Q: What does GFN1-xTB (tight binding) give for NbW3S3Se5 (P3m1) (at 1 GPa)?
A: The volume is 17.5 Å³ per atom.

Task: estimate the r2SCAN+D3(BJ) result for Ta2PdS6 (No. 12) ((001) in-plane biaxial strain of +1.5%).
Answer: volume 19.9 Å³ per atom
Experiment gives unstrained Ta2PdS6 (C2/m) a volume of 19.25 Å³/atom (diffraction).

Task: estimate the HSE result for Mg2ZnHgSSe3 (No. 6).
Answer: volume 25.3 Å³ per atom

Q: What does CHGNet 0.3.0 (machine-learned potential) give for K2BaIrO5 (No. 71) (pressurized to 2 GPa)?
A: The volume is 16.2 Å³ per atom.

Q: What does r²SCAN give for PdPt5 (No. 12) (under uniaxial strain of -2.25% in the [010] direction)?
A: The volume is 15.2 Å³ per atom.

Task: estimate the HSE06+D3(BJ) result for C8H7BrO2 (P-1).
Answer: volume 10.7 Å³ per atom
When it is measured, the volume is 10.70 Å³/atom (173 K, diffraction).

Task: estimate the r2SCAN+rVV10 result for S (I4/mmm) (at 2 GPa).
Answer: volume 20.7 Å³ per atom
As measured, S (Fddd) at ambient pressure has a volume of 25.52 Å³/atom (diffraction).

Task: estimate the r2SCAN+D3(BJ)-ATM+SOC result for Pd2AsTe (No. 187).
Answer: volume 19.4 Å³ per atom

Task: estimate the LDA result for IrI3 (P-31m).
Answer: volume 32.3 Å³ per atom

Q: What does HSE give for Ag2YGaGeO6 (No. 5) (pressurized to 1.5 GPa)?
A: The volume is 14.0 Å³ per atom.

Q: What does GGA-PBEsol give for Sr5Te4Se (No. 12)?
A: The volume is 34.9 Å³ per atom.

Task: estimate the HSE06+D3 result for SiF4 (I-43m) (remark: doubtful: two programs disagree under rVV10).
Answer: volume 16.0 Å³ per atom
When SiF4 (I-43m) is measured, the volume is 15.83 Å³/atom (diffraction).

Task: estimate the GGA-PBEsol result for WIr4 (No. 87).
Answer: volume 14.3 Å³ per atom

Q: What does GGA-PBEsol give for Fe2Rh5Cu (No. 139)?
A: The volume is 12.9 Å³ per atom.

Task: estimate the r²SCAN result for Ba2HfSTe2Se (Immm) (+1.6% biaxial strain in the (010) plane).
Answer: volume 33.4 Å³ per atom

Q: What does GGA-PBEsol give for Tl3SeO3F3 (No. 160)?
A: The volume is 17.2 Å³ per atom.

Q: What does HSE give for Hf2OsAl3 (No. 194)?
A: The volume is 16.7 Å³ per atom.

Q: What does r2SCAN-L give for ScNaV2O7 (No. 5)?
A: The volume is 13.6 Å³ per atom.

Q: What does r²SCAN give for NpP (Fm-3m)?
A: The volume is 23.2 Å³ per atom.

Q: What does r²SCAN give for ZrNbN (P4/nmm)?
A: The volume is 14.5 Å³ per atom.

Task: estimate the GGA-PBEsol result for dimagnesium titanate (No. 74) (pressurized to 8 GPa).
Answer: volume 10.2 Å³ per atom

Q: What does GGA-PBEsol give for Hf2Co (No. 140)?
A: The volume is 17.3 Å³ per atom.

Task: estimate the r²SCAN result for SrCo2Ga2 (No. 70).
Answer: volume 18.2 Å³ per atom

Q: What does PET-OMAD-S (machine-learned potential) give for Ti2TaCu6 (P6/mmm) (at 3 GPa)?
A: The volume is 12.7 Å³ per atom.

Task: estimate the r²SCAN result for AgPt7 (No. 166) (pressurized to 2.5 GPa).
Answer: volume 15.4 Å³ per atom

Task: estimate the GGA-PBEsol result for MgHF (No. 31).
Answer: volume 10.6 Å³ per atom

Q: What does GGA-PBEsol give for Ga4PAsSb2 (No. 121)?
A: The volume is 24.8 Å³ per atom.

Task: estimate the PET-OMat-S (machine-learned potential) result for AuAg2Sn4 (C2/m) (-3% biaxial strain in the (001) plane).
Answer: volume 23.7 Å³ per atom

Q: What does GGA-PBEsol give for Ti6Al2PN (No. 12)?
A: The volume is 15.0 Å³ per atom.

Task: estimate the HSE06+D3 result for LuHI2 (No. 194) (under uniaxial strain of +1.6% in the [11-20] direction) (remark: doubtful: the cell may not be fully relaxed).
Answer: volume 26.5 Å³ per atom

Q: What does GGA-PBEsol give for Co4RhNi (P-6m2)?
A: The volume is 11.1 Å³ per atom.

Q: What does r²SCAN give for PdCo3GeSi3 (No. 146) (pressurized to 20 GPa)?
A: The volume is 10.9 Å³ per atom.